Simulation summary

Compound, Symmetry, Case, experiment, Functional, Result
GaAlP2, P-4m2, +1.5% uniaxial strain along [100], -, PBEsol, "lowest q = 0 optical phonon frequency ν_opt (minus sign if imaginary) 117.8 1/cm; κ_l,avg (300 K) 45.72 W/(m K); κ_L perpendicular to c at 300 K 49.05 W/(m K); lattice thermal conductivity in the c direction at 300 K 39.06 W/(m K); lattice thermal conductivity (κ_xx + κ_yy + κ_zz)/3 at 300 K with one isotope per element 46.81 W/(m K)"
B-vanadium pentoxide, -, "biaxial ε_∥ = +3%, (010) plane", "unstrained V2O5 (Pmmn): smallest direct gap = 2.3 eV (powder, diffuse reflectance)", HSE06, calculated direct band gap 2.814 eV